{"formula": "La2O2Se (lanthanum oxyselenide)", "sg": "No. 12", "case": "under +1% of biaxial strain in the (10-10) plane", "xc": "HSE06@PBE", "calculated widest gap near the Fermi level [eV]": 3.390, "calculated gap between filled and empty levels [eV]": 3.390}
{"formula": "H4MgCdO4", "sg": "No. 12", "case": "isolated sheet, 1 layer", "xc": "PBEsol+D3(BJ)", "electron affinity [eV]": 1.27}
{"formula": "(0 0 1)-oriented SrMgO2 surface", "sg": "No. 62", "case": "16.3 Å film", "xc": "PBE0@PBE", "calculated band gap [eV]": 5.15}
{"formula": "CoCl2 (cobalt chloride)", "case": "substitutional Li impurity at the Co site (LiCo) in a sheet, 14.3% Li", "xc": "DFT-PBEsol", "work function [eV]": 6.28}
{"formula": "Se (selenium)", "sg": "No. 5", "case": "substitutional As atom (AsSe) (site 2 of 2), under +2% of biaxial strain in the (11-20) plane, 1 in 24", "xc": "DFT-PBEsol", "substitution energy [eV]": 0.29}
{"formula": "Ni2CuZn", "sg": "Fm-3m", "xc": "PET-OMat-S (machine-learned potential)", "formation energy [eV per atom]": -0.12}
{"formula": "Ag5Cl3Br2", "sg": "Immm", "xc": "PET-OMAD-S (machine-learned potential)", "formation energy [eV per atom]": -0.40}
{"formula": "wurtzite cadmium sulfide", "sg": "No. 186", "experiment": "band gap 2.42 eV", "xc": "HSE06@PBE", "calculated widest gap near the Fermi level [eV]": 2.144, "calculated gap between filled and empty levels [eV]": 2.144}
{"formula": "Ta4CN", "sg": "P-3m1", "case": "neutral C-on-N antisite, 24-atom cell, from the pure elements", "xc": "PET-OMat-S (machine-learned potential)", "formation energy [eV]": 0.42}
{"formula": "HfWFe2", "sg": "No. 123", "xc": "MACE-MPA-0 (machine-learned potential)", "volume [Å³ per atom]": 14.3}
{"formula": "MnP-type IrSi", "sg": "Pnma", "experiment": "a = 5.546 Å (powder, on the paper's own axes), density 13.065 g/cm³ (X-ray)", "xc": "DFT-PBEsol", "lattice constant a [Å]": 5.532, "lattice constant b [Å]": 3.244, "lattice constant c [Å]": 6.263, "density [g/cm³]": 13.02, "mean distance to the nearest neighbour [Å]": 2.413, "shortest distance between two atoms [Å]": 2.413}
{"formula": "zincblende cadmium telluride", "sg": "No. 216", "case": "substitutional I impurity at the Te site (ITe), 1 in 16", "xc": "DFT-r2SCAN", "lattice constant a [Å]": 6.595, "mean distance from the doped site to its 4 nearest neighbours [Å]": 3.094, "change in volume per atom [%]": 1.727}
{"formula": "(1 0 1)-oriented MnFe surface", "sg": "No. 123", "case": "9.9 Å film", "xc": "MEAM (force field)", "surface energy [J/m²]": 1.65}
{"formula": "YScN2", "sg": "P4/mmm", "case": "(110) surface, 7.1 Å film", "xc": "DFT-PBE", "surface energy [J/m²]": 0.96}
{"formula": "NaLaCd4P4", "sg": "No. 10", "xc": "DFT (LDA)", "remark": "doubtful: it includes the strain energy of another functional's geometry", "formation energy [eV per atom]": -0.47}
{"formula": "GaS (gallium(II) sulfide)", "sg": "No. 187", "case": "isolated sheet, 4 layers", "xc": "PBE+D4", "electron affinity [eV]": 3.95}
{"formula": "Zn6SSe5", "sg": "No. 8", "xc": "Stillinger-Weber (force field)", "shear modulus (Hill average) [GPa]": 29.59, "Young's modulus (Hill average) [GPa]": 77.87, "Poisson's ratio (Hill average)": 0.316, "longitudinal speed of sound in a polycrystal [km/s]": 4.650, "transverse speed of sound in a polycrystal [km/s]": 2.412, "elastic Debye temperature [K]": 285.6}
{"formula": "(1 1 0)-oriented MnRhP4 surface", "sg": "No. 10", "case": "9.7 Å film", "xc": "DFT-r2SCAN", "magnetic moment [μB per atom]": 0.32}
{"formula": "YScIn2N4", "sg": "No. 25", "xc": "PET-OMat-S (machine-learned potential)", "shear modulus (Hill average) [GPa]": 86.73, "Young's modulus (Hill average) [GPa]": 219.9, "Poisson's ratio (Hill average)": 0.268, "longitudinal speed of sound in a polycrystal [km/s]": 6.412, "transverse speed of sound in a polycrystal [km/s]": 3.612, "elastic Debye temperature [K]": 507.5}
{"formula": "LiBiBa6N2", "sg": "P-6m2", "xc": "AM05", "formation energy [eV per atom]": -0.68}
{"formula": "AgCuAl2", "sg": "P-6m2", "xc": "SevenNet-0 (machine-learned potential)", "shear modulus (Hill average) [GPa]": 19.51, "Young's modulus (Hill average) [GPa]": 54.91, "elastic constant C11 [GPa]": 108.4, "elastic constant C12 [GPa]": 83.33, "elastic constant C13 [GPa]": 90.48, "elastic constant C33 [GPa]": 174.6}
{"formula": "Co10AgPd3", "sg": "Pm", "xc": "DFT (LDA)", "remark": "doubtful: it includes the strain energy of another functional's geometry", "energy of mixing from Co5Pd2 and Co5Ag2 in the R-3m structure [meV/atom]": 2.860}
{"formula": "BaSrZr2O6", "sg": "Amm2", "xc": "DFT-PBE", "remark": "doubtful", "hole mass (harmonic mean over directions) [m_e]": 1.331}
{"formula": "In7N2P5", "sg": "No. 8", "xc": "DFT-r2SCAN", "remark": "doubtful: it includes the strain energy of another functional's geometry", "formation energy [eV per atom]": -0.20}
{"formula": "TaWSSe3", "sg": "No. 156", "case": "neutral Se-on-W antisite (SeW), 24-atom cell, from the pure elements", "xc": "PBE+D3(BJ)", "formation energy [eV]": 4.60}
{"formula": "(0 0 1)-oriented diamond cubic silicon surface", "case": "8.2 Å film, hydrogen-capped", "xc": "DFT-PBE", "surface energy relative to the bulk and H2 molecules [J/m²]": 0.469}
{"formula": "Pt3Ag", "sg": "No. 65", "case": "neutral Pt vacancy defect (VPt) (site 1 of 2), under +0.5% of biaxial strain in the (110) plane, 32-atom cell, Pt-rich", "xc": "DFT-PBEsol", "formation energy [eV]": 1.20}
{"formula": "Cu4SbAs", "sg": "P4mm", "case": "Ga substituting for As, 1 in 4", "xc": "DFT-PBE", "density of states within about 0.4 eV of the Fermi level [states/eV per atom]": 0.329}
{"formula": "PtAu4", "sg": "No. 166", "case": "substitutional Zn impurity at the Pt site (ZnPt), 1 in 7", "xc": "DFT-PBEsol", "substitution energy [eV]": -0.83}
{"formula": "(11-20)-oriented GaInAsSb surface", "sg": "No. 160", "case": "4.4 Å film", "xc": "DFT-PBE", "electron affinity [eV]": 3.76}
{"formula": "(1 0 0)-oriented Zr2Au surface", "sg": "No. 139", "case": "8.3 Å film", "xc": "rev-vdW-DF2", "density of states within about 0.2 eV of the Fermi level [states/eV per atom]": 1.013}
{"formula": "In2Ga2As3Sb", "sg": "No. 8", "xc": "DFT-PBEsol", "formation energy [eV per atom]": -0.19}